Simulation summary

ordered HfSi₁.₅Ge₂.₅ (space group I4̄m2) | PBEsol | heat of formation: 0.33 eV atom⁻¹
ordered Cd₃SnSe₃.₅Te₀.₅ (space group Pm) | PBEsol | heat of formation: -0.45 eV atom⁻¹
CuPtW₆ (space group Pm3̄) | PBEsol | heat of formation: 0.12 eV atom⁻¹
Ni₂Ti₂ZrSi₃ (space group Pm) | PBEsol | heat of formation: -0.53 eV atom⁻¹
ThPt3 (space group Pm-3m) | r²SCAN | heat of formation: -1.12 eV atom⁻¹
Ga4TeSe3 (space group P3m1) | SevenNet-0+D3(BJ) (machine-learned potential) | heat of formation: -0.50 eV atom⁻¹
VZnSrF₇ (space group C2) | PBE+U | heat of formation: -3.32 eV atom⁻¹
La2ZnSiO6 (space group P4/mmm) | PBE (remark: doubtful: it includes the strain energy of another functional's geometry) | heat of formation: -2.77 eV atom⁻¹
InAlHf2O6 (space group P4/mmm) | MACE-MPA-0 (machine-learned potential) | heat of formation: -2.38 eV atom⁻¹
ordered Hf₀.₅Zr₀.₂₅Ti₀.₂₅O₂ (space group Pmm2) | MACE-MPA-0 (machine-learned potential) | heat of formation: -3.47 eV atom⁻¹
Ga₄FeMnO₈ (space group F4̄3m) | PBEsol (remark: not the ground state) | heat of formation: -1.73 eV atom⁻¹
TaHfSiGe (space group Pmm2) | PET-OMAD-S (machine-learned potential) (remark: doubtful: it relaxed to a cell whose proportions differ from the given one's by over 8%) | heat of formation: -0.37 eV atom⁻¹
MgCd2ZnSe4 (space group I-4) | WC (remark: doubtful: it includes the strain energy of another functional's geometry) | heat of formation: -0.74 eV atom⁻¹
Bi2SbCl (space group R-3m) | PBEsol | heat of formation: -0.12 eV atom⁻¹
NiLiSi₂ (space group Cmcm) | PBEsol (remark: doubtful: it includes the strain energy of another functional's geometry) | heat of formation: -0.31 eV atom⁻¹
PtTiS₂Se₂ (space group P2/m) | r²SCAN+D3(BJ)+SOC (remark: doubtful: it includes the strain energy of another functional's geometry) | heat of formation: -0.88 eV atom⁻¹
SnPbSb₂ (space group R3m) | MACE-MPA-0 (machine-learned potential) | heat of formation: 0.11 eV atom⁻¹
PtAs₂ (space group P3̄m1), started as C2/m | LDA (remark: doubtful: it includes the strain energy of another functional's geometry) | heat of formation: -0.20 eV atom⁻¹ [experiment: PtAs2 (Pa-3): formation enthalpy = -176 kJ/mol (give or take 0.051, at 298 K, from decomposition pressures by torsion effusion)]
HgB₂CGe (space group Pmn2₁) | rev-vdW-DF2 | heat of formation: 0.56 eV atom⁻¹
Bi₆GaTl₅ (space group I4/mmm) | PBEsol | heat of formation: 0.06 eV atom⁻¹
TaSiC₂ (space group R3m) | r²SCAN (remark: doubtful: it includes the strain energy of another functional's geometry) | heat of formation: -0.01 eV atom⁻¹
In3GaTe2Se2 (space group P3m1) | PBE+D3 (remark: doubtful: it includes the strain energy of another functional's geometry) | heat of formation: -0.42 eV atom⁻¹
ordered In₀.₅Ga₀.₂₅Al₀.₂₅As (space group Cm) | r²SCAN | heat of formation: -0.46 eV atom⁻¹
PdPt₂Si (space group Pmc2₁) | PBE (remark: doubtful: the cell's symmetry or starting geometry may have kept it from a lower structure) | heat of formation: -0.41 eV atom⁻¹
Al₂GaBN₄ (space group Fmm2) | PBE | heat of formation: -0.92 eV atom⁻¹
AgLiTcCl6 (space group R3) | r²SCAN+SOC (remark: doubtful: it includes the strain energy of another functional's geometry) | heat of formation: -1.02 eV atom⁻¹
Pt₇Sb (space group Fm3̄m) | PET-OMAD-S (machine-learned potential) | heat of formation: -0.10 eV atom⁻¹
ZnGeN₂ (space group R3m) | LDA (remark: doubtful: it includes the strain energy of another functional's geometry) | heat of formation: -0.29 eV atom⁻¹
LaSnAlTiO6 (space group F-43m) | SCAN | heat of formation: -3.07 eV atom⁻¹
SnMg₃Se₂Te₂ (space group Pmmm) | PBEsol | heat of formation: -0.80 eV atom⁻¹
NbSi₇C₈ (space group P3m1) | PBE | heat of formation: -0.15 eV atom⁻¹
Zn₄LaCe (space group Imm2) | PBEsol | heat of formation: -0.28 eV atom⁻¹